{"compound": "CsPbI₃", "space_group": "Cmcm", "system": "ε_biax = +0.8% in the (001) plane", "method": "PET-OMAD-S (machine-learned potential)", "volume [A^3/atom]": 44.5, "lab value": "unstrained CsPbI3 (Pnma): volume = 44.51 Å³/atom (295 K, diffraction)"}
{"compound": "Be₅Fe", "space_group": "F-43m", "system": "uniaxial [001] strain of -1.5%", "method": "DFT (LDA)", "volume [A^3/atom]": 7.8}
{"compound": "Ca4Bi2O", "space_group": "I4/mmm", "system": "+4.5% biaxial strain in the (100) plane", "method": "DFT (PBEsol)", "volume [A^3/atom]": 27.6}
{"compound": "Cr₄AuGeC₂", "space_group": "P-6m2", "method": "DFT (LDA)", "volume [A^3/atom]": 10.9}
{"compound": "BaSr₂CaS₄", "space_group": "Cmmm", "system": "ε_biax = -2% in the (001) plane", "method": "DFT (PBEsol)", "volume [A^3/atom]": 26.2}
{"compound": "PdSe2", "space_group": "Pa-3", "system": "at 15 GPa", "method": "GAM", "volume [A^3/atom]": 18.8, "lab value": "PdSe2 (Pbca) at ambient pressure: volume = 21.20 Å³/atom (diffraction)"}
{"compound": "Nb₅Ir₇", "space_group": "Pmm2", "system": "ε_biax = +2.4% in the (001) plane", "method": "DFT (r2SCAN)", "volume [A^3/atom]": 16.0}
{"compound": "MoTa₂Se₄", "space_group": "C2/m", "method": "DFT (r2SCAN)", "volume [A^3/atom]": 19.3}